Computed values

Crystal & Symmetry & System & Functional & Bulk modulus [GPa] & lab value \\
\hline
HgZnTe2 & R3m & - & r2SCAN & 44 & - \\
Ga2P2Sr & No. 194 & - & PET-OMAD-S (machine-learned potential) & 59 & - \\
Cu5Hg & No. 156 & - & PET-OMAD-S (machine-learned potential) & 132 & - \\
Ag2Mn2AsSb & P4mm & - & PET-OMat-S (machine-learned potential) & 68 & - \\
CaO6Sc2Ti & No. 146 & - & SevenNet-l3i5 (machine-learned potential) & 155 & - \\
AgNNi3 & No. 221 & - & PET-OMat-S (machine-learned potential) & 186 & - \\
chromium niobate (CrNbO4) & No. 63 & - & SevenNet-0 (machine-learned potential) & 85 & CrNbO4 (alloy, P42/mnm): bulk modulus = 180 GPa \\
gold(I) bromide (AuBr) & No. 225 & - & LDA & 79 & - \\
SSeZn2 & No. 115 & - & PBEsol & 71 & - \\
Ge7Si4Sn & No. 156 & - & PET-MAD-S 1.6 (machine-learned potential) & 68 & - \\
Al3V2As3 & R32 & - & PET-OMat-S (machine-learned potential) & 88 & - \\
rock salt rubidium chloride & - & - & PBE & 14 & bulk modulus = 16.2 GPa (single crystal, 298 K, from single-crystal elastic constants) \\
HfN3Zr2 & No. 164 & - & PET-OMat-S (machine-learned potential) & 240 & - \\
ThAsTe & P4/nmm & - & r2SCAN & 78 & - \\
Al3O6Sc & No. 146 & - & PBEsol & 218 & - \\
Pb3SeTe2 & P-6m2 & on the lattice of Ca3SeTe2 & PBEsol & 65 & - \\
Ag7Li & No. 225 & - & GFN1-xTB (tight binding) & 95 & - \\
MnReS4 & P2/m & - & PET-OMat-S (machine-learned potential) & 96 & - \\
B5N2P3 & No. 44 & - & PET-OMAD-S (machine-learned potential) & 212 & - \\
bismuth telluride (Bi2Te3) & No. 166 & - & r²SCAN+D4 & 28 & bulk modulus = 28.1 GPa (powder, equation-of-state fit below 3.2 GPa) \\
wurtzite AlAs & P63mc & - & PET-MAD-S 1.6 (machine-learned potential) & 69 & AlAs (F-43m): bulk modulus = 74 GPa (X-ray diffraction in a diamond anvil cell) \\
In2Ga2Se3Te & P3m1 & - & PET-OMat-S+D3(BJ) (machine-learned potential) & 28 & - \\
In4P3Sb & No. 215 & - & GFN1-xTB (tight binding) & 62 & - \\
GeNiPtSi & No. 6 & - & PET-OMat-S (machine-learned potential) & 146 & - \\
LuIn3 & Pm-3m & - & PBEsol & 63 & - \\
AgInSn2 & No. 187 & - & MACE-MPA-0 (machine-learned potential) & 42 & - \\
L12 MnNi3 & - & - & SevenNet-0 (machine-learned potential) & 181 & - \\
InLiO & No. 123 & - & MACE-MPA-0 (machine-learned potential) & 72 & - \\
Cd3Hg3SeTe5 & No. 156 & - & Stillinger-Weber (force field) & 44 & - \\
Ga2SeTe & No. 187 & - & PET-MAD-S 1.6+D3(BJ) (machine-learned potential) & 26 & - \\
MgZnO2 & Pmn21 & - & LDA & 144 & - \\
GaIn2O6Sc & No. 146 & - & r2SCAN & 188 & - \\